| formula | symmetry | case | functional | remark | result | lab value |
|---|---|---|---|---|---|---|
| Nb2RuNiSn2 | I-42d | - | r²SCAN+rVV10 | - | electron effective mass 0.70 mₑ | - |
| monoclinic Sn3Ge3S4Te2 | #8 | - | PET-OMAD-S (machine-learned potential) | - | ΔHf -0.3 eV/atom | - |
| rhombohedral Zr4CN3 | #166 | [0001], [1-100] shear strain component = +3% | DFT (LDA) | - | calculated band gap 0.0 eV | - |
| trigonal InGa4BSb6 | #156 | - | r²SCAN0 | - | calculated lowest direct band-gap energy E_dir 0.632 eV | - |
| orthorhombic ZrSe | #63 | - | DFT-r2SCAN | - | crystal density 7.074 g cm⁻³; nearest-neighbor distance averaged over all atoms 2.755 Å; lattice parameter a 3.521 Å; cell length b 6.109 Å; c-axis lattice parameter 7.428 Å; avg. NN distance at the Zr site (8 neighbors) 2.946 Å | - |
| CuAl2-type Ta2Ni | #140 | +3% biaxial (001) strain at constant perpendicular cell length | DFT-PBEsol | - | near-Fermi-level density of states (DOS, window half-width ≈ 0.2 eV) 0.990 states/eV per atom; strain energy per atom 43.83 meV/atom; average of the two in-plane principal stresses (tension taken as positive) 14.36 GPa | - |
| hexagonal Ti4ZnInP2 | #187 | - | MACE-MPA-0 (machine-learned potential) | - | volume 17 Å³/atom | - |
| V6AlGe | Pm-3 | - | MACE-MPA-0 (machine-learned potential) | without LO-TO splitting | highest Γ-point phonon frequency 312 cm^-1 | - |
| trigonal ordered WS1.5Te0.5 | #156 | uniaxially strained by +1% along [11-20] | r²SCAN+rVV10 | - | strain energy per atom 1.281 meV/atom; σ_uniaxial (tensile > 0) 2.060 GPa | - |
| tetragonal LaPdAs | #109 | - | DFT-PBEsol | - | volume 22 Å³/atom | - |
| trigonal Nb2W3Ta4 | #164 | using the Nb2W3Mo4 cell parameters | DFT-PBEsol | without LO-TO splitting | highest Γ-point phonon frequency 246 cm^-1 | - |
| rhombohedral ordered CdS0.8Te0.2 | #160 | - | r²SCAN+D4 | - | calculated band gap 0.2 eV | CdS0.8Te0.2 (alloy): optical gap = 2.0 eV (film, direct allowed transition, Tauc plot) |
| orthorhombic Ta7Al | #65 | using the V7Al cell parameters | DFT-PBEsol | - | intrinsic resistivity at 300 K 18 μΩ-cm | - |
| monoclinic BaSr2NiO4 | #15 | - | RS-DDH | - | calculated band gap 3.4 eV | - |
| tetragonal ordered Ga0.2Al0.8P | #82 | +0.5% isotropic strain within the (110) plane | GFN1-xTB (tight binding) | - | strain energy per atom 0.394 meV/atom; average of the two in-plane principal stresses (tension taken as positive) 0.576 GPa | - |
| tetragonal SnGeSi4 | #119 | -1.5% isotropic strain within the (001) plane | DFT-PBEsol | - | strain energy per atom 4.613 meV/atom; average of the two in-plane principal stresses (tension taken as positive) -2.178 GPa | - |
| tetragonal CoB | #141 | - | TPSS | - | calculated band gap 0.0 eV | CoB (Pnma): band gap = 0 eV (a metal, no gap) |
| orthorhombic ordered Al0.75Ga0.25P0.5As0.5 | #38 | - | r²SCAN+D3(BJ) | - | volume 21 Å³/atom | - |
| ZnCu2GeTeSe3 | Cm | - | DFT-HSE06 | - | electron effective mass 0.10 mₑ | - |
| trigonal Nb2Ta4Mo3 | #164 | - | DFT-PBEsol | - | bulk modulus K 225 GPa | - |
| Li2CdGeSe2Te2 | Fmm2 | - | HSE12s | - | volume 28 Å³/atom | - |
| orthorhombic ordered TiSi0.5Ge0.5 | #65 | - | DFT-PBEsol | - | near-Fermi-level density of states (DOS, window half-width ≈ 0.2 eV) 0.604 states/eV per atom | - |
| Fr2GeCl4 | I4/mmm | - | DFT-r2SCAN | - | lattice parameter a 5.299 Å; c-axis lattice parameter 17.57 Å; crystal density 4.447 g cm⁻³; nearest-neighbor distance averaged over all atoms 2.926 Å | - |
| cubic SrLaCdIn | #216 | - | DFT-r2SCAN | - | crystal density 5.920 g cm⁻³; nearest-neighbor distance averaged over all atoms 3.457 Å; lattice parameter a 7.985 Å; avg. NN distance at the Cd site (8 neighbors) 3.457 Å | - |
| LaZrCo2Sn2 | P-3m1 | - | DFT-PBEsol | - | volume 20 Å³/atom | - |
| orthorhombic CsNO3 | #59 | - | DFT-PBEsol | - | volume 17 Å³/atom | CsNO3 (P31): volume = 18.00 Å³/atom (diffraction) |
| tetragonal Rh3AuAl4 | #123 | - | DFT-r2SCAN | - | volume 14 Å³/atom | - |
| BaPdO3 | P63mc | +2.4% uniaxial strain along [11-20] | B3PW91 | - | calculated lowest direct band-gap energy E_dir 3.773 eV | - |
| Hf2SnS6 | C2/m | - | mBEEF | - | electron effective mass 0.64 mₑ | - |
| InAsO4 | Cmcm | - | MACE-MPA-0 (machine-learned potential) | - | arithmetic mean of the Voigt and Reuss shear moduli 40.51 GPa; Young's modulus (Voigt–Reuss–Hill average) 102.2 GPa; Poisson's ratio (Hill) 0.261; polycrystalline longitudinal sound velocity 4.990 km/s; polycrystalline transverse sound velocity 2.836 km/s; ΘD (elastic) 390.0 K | - |
| Au2SnSb | R-3m | - | DFT-HSE06 | - | volume 23 Å³/atom | - |
| orthorhombic CsLiAuBi | #40 | - | DFT-r2SCAN | - | crystal density 6.221 g cm⁻³; nearest-neighbor distance averaged over all atoms 2.976 Å; lattice parameter a 5.841 Å; cell length b 7.505 Å; c-axis lattice parameter 13.29 Å; avg. NN distance at the Li site (2 neighbors) 2.793 Å | - |